First-principles data

With r²SCAN, we obtain for ordered Rb0.5Na0.5CuSe in P-3m1, trigonal a formation energy of -0.8 eV per atom. Calculations on Fe9SnSi2 in Immm, orthorhombic with MACE-MPA-0 (machine-learned potential) yield a transverse speed of sound in a polycrystal of 3.027 km/s and an elastic Debye temperature of 441.1 K. Calculations on Zn2Ga2O5 in R3m, rhombohedral (+3% biaxial strain in the (10-10) plane) with PBEsol yield a lowest optical phonon at the zone centre (negative if imaginary) of 60.56 cm⁻¹. Calculations on ordered HgSn0.5Ge0.5AsP in C2, monoclinic with PBEsol yield a volume of 25 Å³ per atom. With WC, we obtain for MgPd2As in Fm-3m, cubic a volume of 16 Å³ per atom. With optB86b-vdW, we obtain for TiHg in Pmma a theoretical band gap of 0.0 eV. With r²SCAN, we obtain for NbCuNi6 in Cmmm (-1% biaxial strain in the (001) plane) a lowest optical phonon at the zone centre (negative if imaginary) of 95.82 cm⁻¹. Calculations on Au2Cu3In in P-62m, hexagonal with r²SCAN yield a theoretical band gap of 0.0 eV. Calculations on HfRuI6 in P-31m with HSE06+D3 yield a theoretical band gap of 2.4 eV. With HSE06, we obtain for FeAuF6 in R-3, rhombohedral (-0.8% biaxial strain in the (10-10) plane) a lattice constant c of 13.80 Å, a density of 5.282 g/cm³, a mean distance to the nearest neighbour of 1.943 Å, a shortest distance from Fe to its first shell of neighbours of 1.921 Å, a longest distance from Fe to its first shell of neighbours of 1.923 Å and a strain normal to the (10-10) plane of 0.422 %. Calculations on Ti5NbC3 in P31m, trigonal with SG4 yield a volume of 13 Å³ per atom. Calculations on CuAlCOCl4 in P-1 with r2SCAN+D3(BJ) yield a volume of 23 Å³ per atom. Measurements on it find a volume of 24.41 Å³/atom (298 K, diffraction).